Computed values

BaCu$_{2}$Se$_{2}$ in Pnma
functional: HSE12s
theoretical band-gap energy: 1.77 eV
experiment: band gap 1.8 eV (powder, 295 K, diffuse reflectance)

Ca2Au2Al, (100) film, about 15 Å thick (on the ordered crystal's own axes)
functional: HSE06
theoretical band-gap energy: 0.00 eV

Pb$_{2}$SnBr$_{6}$ in C2/m
functional: HSE06
theoretical band-gap energy: 2.78 eV

La$_{6}$P$_{5}$S(010) surface in C2/m, d$_{slab}$ = 6.3 Å
functional: HSE03
theoretical band-gap energy: 0.00 eV

MgNiSi in Pnma
functional: r²SCAN
theoretical band-gap energy: 0.00 eV

AgTeF6 in Fm-3m, (110) surface, 9.1 Å film
functional: HSE06
theoretical band-gap energy: 0.00 eV

PbF$_{3}$, (001)-oriented slab, ~9 Å thick, outermost F replaced by Br
functional: HSE06
theoretical band-gap energy: 3.18 eV

Ba2HfSe4 in I4/mmm, (100) surface, 12.8 Å film
functional: r²SCAN
theoretical band-gap energy: 0.99 eV

Co3Cu5 in P2/m
functional: PBEsol
theoretical band-gap energy: 0.00 eV

Ti$_{5}$V$_{7}$(10$\bar{1}$0) surface in P$\bar{3}$m1, d$_{slab}$ = 12.9 Å
functional: r²SCAN
theoretical band-gap energy: 0.00 eV

Ti$_{3}$Ni$_{5}$ in Amm2
functional: PBEsol
theoretical band-gap energy: 0.00 eV

V$_{4}$Al$_{3}$ in I4/mmm
functional: HSE06
theoretical band-gap energy: 0.00 eV

YScPd$_{2}$ in P4/mmm
functional: MS-PBEl
theoretical band-gap energy: 0.00 eV

SrGaNbO$_{5}$ in C2/c
functional: HSE06
theoretical band-gap energy: 4.64 eV

CsNaMgO$_{2}$(110) surface in C2/c, d$_{slab}$ = 10.0 Å
functional: HSE06
theoretical band-gap energy: 2.37 eV

WMo$_{2}$Co$_{2}$(110) surface in I4mm, d$_{slab}$ = 10.9 Å
functional: HSE06
theoretical band-gap energy: 0.00 eV

AgBO$_{2}$(001) surface in C2/c, d$_{slab}$ = 7.6 Å
functional: GW (G₀W₀@r2SCAN)
theoretical band-gap energy: 5.01 eV

TiMn$_{2}$O$_{6}$ in P$\bar{3}$1m
functional: LDA
remark: not the ground state
theoretical band-gap energy: 0.63 eV

Sc$_{2}$GeSe in P4/mmm
functional: PBEsol
theoretical band-gap energy: 0.00 eV

Sn2NiF6 in P-3
functional: HISS
theoretical band-gap energy: 5.33 eV

SnS2 in Fd-3m
functional: PBEsol
theoretical band-gap energy: 1.06 eV
experiment: SnS2 (P-3m1): band gap 2.28 eV (single crystal, 300 K, indirect, XPS and IPES)

AgAl5 in P-3m1, (10-10) surface, 7.4 Å film
functional: PBEsol
theoretical band-gap energy: 0.00 eV

Te$_{2}$SeO$_{7}$ in Pmn2$_{1}$, 2D slab, N = 2 layers
functional: HSE06+D3(BJ)
theoretical band-gap energy: 4.48 eV

BaMg2FeH8 in P-3m1
functional: r²SCAN
theoretical band-gap energy: 1.92 eV